First-principles data

HSE06+D3 run on CBrN (Pmmn), under an applied pressure of 4 GPa finished: calculated band gap = 5.7 eV
LAK run on Zn3AuAl2 (R-3m) finished: calculated band gap = 0.0 eV
LDA run on Cu3TaS2Te2 (Cmm2) finished: calculated lowest direct bandgap = 1.688 eV
HSE03 run on Ni5SiAs (P4/mmm) finished: compression modulus = 200 GPa
PET-MAD-S 1.6+D3(BJ) (machine-learned potential) run on CdAg2GeSeS3 (Cm) finished: formation enthalpy = -0.5 eV/atom
r²SCAN run on TaNO (C2/m), +1.2% (100) biaxial strain (remark: without LO-TO splitting) finished: highest phonon wavenumber at q = 0 (without LO–TO splitting) = 962 cm-1; vs measured: unstrained TaNO (P21/c): highest zone-centre phonon = 835 cm⁻¹ (powder, Raman at ambient conditions)
PET-OMAD-S (machine-learned potential) run on ordered Sn0.2Ge0.6Si0.2 (Imm2) finished: average volume per atom = 24 Å³ per atom
HSE06 run on AlHf2 (I4/mmm) finished: softest optical mode frequency at q = 0 (negative if unstable) = 132.4 cm-1
PBEsol run on AlGaHgSe4 (I-4) finished: elastic stiffness c33 = 55.57 GPa, elastic stiffness c44 = 29.43 GPa, maximum phonon frequency at Γ (simulation cell) = 368.3 cm-1, Voigt-Reuss-Hill Poisson ratio ν_VRH = 0.266, polycrystalline longitudinal sound velocity = 3.315 km/s, polycrystalline shear wave velocity = 1.871 km/s
r2SCAN+D3(BJ)-ATM run on Al3CuP2Se2 (P-4m2), +2% (001) biaxial strain finished: calculated lowest direct bandgap = 1.152 eV
HISS run on ZnW2O4 (Fd-3m), -2.25% (111) biaxial strain finished: average volume per atom = 11 Å³ per atom
HSE06 run on ordered GaTe0.5Se0.5 (R-3m) finished: elastic stiffness c13 = 42.98 GPa, elastic stiffness c33 = 86.49 GPa, elastic stiffness c44 = 13.64 GPa, Voigt-Reuss-Hill Poisson ratio ν_VRH = 0.359, polycrystalline longitudinal sound velocity = 3.622 km/s, polycrystalline shear wave velocity = 1.699 km/s
WC run on MgNi3Ag2 (P-3m1) finished: electronic density of states near the Fermi level (within about 0.2 eV) = 0.558 states/eV per atom
RS-DDH run on BAl3P2As2 (Pmm2) finished: calculated lowest direct bandgap = 1.480 eV
SevenNet-0 (machine-learned potential) run on PbGeTeO6 (P312) finished: VRH shear modulus G = 40.87 GPa, Young's modulus (Voigt–Reuss–Hill average) = 107.3 GPa, elastic stiffness c11 = 199.4 GPa, elastic stiffness c12 = 91.65 GPa, elastic stiffness c13 = 54.95 GPa, elastic stiffness c33 = 110.0 GPa
PBEsol run on ordered Sc0.5Ga0.5N (R-3m), cell parameters taken from ScInN2 finished: hole conductivity effective mass (directional harmonic mean) = 0.589 m0